Simulation summary

Measurements on Ti (P63/mmc) find a Poisson's ratio of 0.34 (>99% purity), a longitudinal speed of sound of 6070 m/s (298 K) and a transverse speed of sound of 3.1 km/s (iodide titanium crystal bar). Measurements on Ti (phase not stated) find a Debye temperature of 420 K (calorimetric, from low-temperature heat capacity).
Task: estimate the PW91 result for face-centered cubic Ti.
Answer: elastic modulus C44 58.60 GPa, VRH Poisson's ratio 0.357, vL (polycrystal) 5.807 km/s, transverse elastic wave velocity in the polycrystal 2.739 km/s and θD from elastic constants 355.1 K

As measured, unstrained Ge2SSe (alloy, Pnma) has a band gap of 1.38 eV (polarised absorption and photoreflectance).
Task: estimate the HSE06@PBE result for Ge2SSe (#11) (-1.6% [100] uniaxial strain).
Answer: computed bandgap energy 1.29 eV

Task: estimate the DFT-PBE result for WAl (#187).
Answer: mass per unit volume 11.17 g/cm^3, average nearest-neighbor distance ⟨dNN⟩ 2.768 angstrom, unit-cell parameter a 2.852 angstrom, lattice parameter c 4.449 angstrom and avg. NN distance at the W site (12 neighbors) 2.810 angstrom

Task: estimate the RPBE result for TaNbCN (#156) (-1.2% [0001] uniaxial strain).
Answer: computed bandgap energy 0.00 eV

Q: What does GFN1-xTB (tight binding) give for SiGe (#44)?
A: The transverse elastic wave velocity in the polycrystal is 3.303 km/s and the θD from elastic constants is 384.5 K.

Task: estimate the PBE+U result for Sr3Mn2O6 (R-3c).
Answer: magnetic moment 0.18 μ_B/atom

Task: estimate the DFT (LDA) result for HfWO4 (#14) (-1% [010] uniaxial strain).
Answer: mean density of states in a window of roughly ±0.4 eV centred on EF 0.555 states/eV per atom, strain energy 0.431 meV per atom and axial stress under uniaxial loading (tensile positive) -1.052 GPa

Q: What does DFT-PBE give for ScTaInC (P3m1) (P3m1 order with 33% unlike pairs) (remark: doubtful: it includes the strain energy of another functional's geometry)?
A: The formation energy is -0.58 eV per atom.